Simulation summary

Calculations on Re3ZrS4Te4 (R3m) with hybrid DFT (HSE06) yield a calculated bandgap of 0.0 eV.
Calculations on the hafnium niobium nitride HfNbN (P4/nmm) with DFT (r2SCAN) yield a calculated bandgap of 0.0 eV.
Calculations on NbP6O12 (R-3) (+2.4% biaxial strain in the (0001) plane, other dimensions held) with rev-vdW-DF2 yield a calculated bandgap of 0.0 eV.
Calculations on cubic lanthanum gallate with HSE06+D3 yield a calculated bandgap of 4.8 eV. As measured, LaGaO3 (orthorhombic perovskite, Pnma) has a band gap of 4.4 eV.
With r2SCAN+rVV10, we obtain for the iron titanium silicide FeTi2Si2 (Immm) (+3% shear strain between [001] and [010]) a calculated bandgap of 0.0 eV.
Calculations on lithium tetraselenophosphate (Pmn2_1) (-2.4% biaxial strain in the (010) plane) with HISS yield a calculated bandgap of 3.3 eV.
With HISS, we obtain for the barium nickel selenide BaNiSe3 (P6_3/mmc) (remark: doubtful) a calculated bandgap of 0.3 eV.
With vdW-DF3-opt2, we obtain for Zn3Hg2STe4 (R3m) a calculated bandgap of 0.0 eV.
Calculations on Mg3CdBeSeTe4 (Cm) with evGW0@r2SCAN yield a calculated bandgap of 2.8 eV.
With HSE06+D3, we obtain for epsilon-tellurium tetraiodide (-1.2% biaxial strain in the (001) plane) (remark: doubtful: the step to a band edge, which was taken from another method's bands, may not hold here) a calculated bandgap of 2.5 eV.
With hybrid DFT (HSE06), we obtain for Mg3S2Se (Imm2) a calculated bandgap of 3.9 eV.
With PBEsol+U, we obtain for SbCr2AlO6 (R3) a calculated bandgap of 1.2 eV.
Calculations on Zr3IrCoNiAl3 (P-6) (+3.6% biaxial strain in the (0001) plane) with DFT-PBEsol yield a calculated bandgap of 0.0 eV.
With hybrid DFT (HSE06), we obtain for the scandium indium lead chloride ScInPbCl6 (P312) (+1% uniaxial strain along [0001]) a calculated bandgap of 4.4 eV.
Calculations on the Sc-Ti-Ni compound ScTiNi (P-62m) with r2SCAN+rVV10 yield a calculated bandgap of 0.0 eV.
Calculations on Pb2SeTe (Fd-3m) with GW (G₀W₀@r2SCAN) yield a calculated bandgap of 1.0 eV. Experiment gives PbSe0.5Te0.5 (alloy, Fm-3m) a band gap of 0.3 eV (300 K, optical gap).